Calculated properties

In2PSb (P3m1), +1.5% uniaxial strain along [0001] by B3LYP (remark: doubtful: the k-mesh, or the interpolation on it, may be too coarse) -> calculated band gap 0.53 eV
HfTi2NbSi8 (hafnium titanium niobium silicide) (Pm) by rVV10 -> calculated band gap 0.00 eV
hexagonal Laves phase TiFe2, -3% biaxial strain in the (0001) plane by LAK (remark: doubtful) -> calculated band gap 0.00 eV
Ba2LaCu3O7 (barium lanthanum copper oxide) (Pmmm), +0.8% biaxial strain in the (001) plane by PBEsol -> calculated band gap 0.00 eV
Rb2CuInF6 (rubidium copper indium fluoride) (Fm-3m) by LDA (VWN) -> calculated band gap 0.00 eV
WMoTe4, sheet by PBE0 -> calculated band gap 2.17 eV
Hf3S5Se, two-dimensional crystal by HSE06@PBE -> calculated band gap 1.81 eV
rhombohedral perovskite BiAlO3, at 2.5 GPa, started as P1 by PBE0@PBE -> calculated band gap 4.86 eV
LuInSi2O7 (C2) by r²SCAN -> calculated band gap 3.97 eV
MgZn7O8 (magnesium zinc oxide) (Cm), +2% uniaxial strain along [100] by PBEsol -> calculated band gap 0.88 eV
8H-SiC, +2% biaxial strain in the (0001) plane by BLYP -> calculated band gap 2.02 eV; vs observed: unstrained SiC (8H, P63mc): band gap = 2.86 eV (indirect, exciton gap)
Cd3ZnS2Se2 (Cm) by HSE03 -> calculated band gap 1.75 eV
GaAl4P5 (gallium aluminum phosphide) (Cm), +1% biaxial strain in the (001) plane by PBE+D3(BJ) -> calculated band gap 1.52 eV
MgSnSeTe (P-6m2), at 0.5 GPa by LDA -> calculated band gap 0.00 eV
intermetallic CoCuAl (F-43m), +1.5% biaxial strain in the (111) plane, other dimensions held by PW91 -> calculated band gap 0.00 eV
WO2 (tungsten oxide) (P63/mmc) by HSE06@PBE -> calculated band gap 1.72 eV
intermetallic CuIr3Ni2 (P3m1) by PBE -> calculated band gap 0.00 eV
intermetallic PdPb2 (I4/mcm) by RPBE -> calculated band gap 0.00 eV; vs observed: band gap = 0 eV (a metal, no gap)
Mo6SbTe8 (R-3) by r²SCAN -> calculated band gap 0.00 eV
GeBiSbTe4, sheet by HSE06 -> calculated band gap 1.22 eV
Ga4PbSi (gallium lead silicide) (R3m), -2% uniaxial strain along [0001] by TPSS -> calculated band gap 0.00 eV
cubic perovskite SrZrO3, at 5 GPa by HSEsol -> calculated band gap 4.83 eV
NbPtS2Se2 (P-6m2) by r2SCAN+D3(BJ) -> calculated band gap 0.00 eV
Cd2TeSe (P-4m2), -3.6% biaxial strain in the (110) plane by PBEsol+D3(BJ) -> calculated band gap 0.26 eV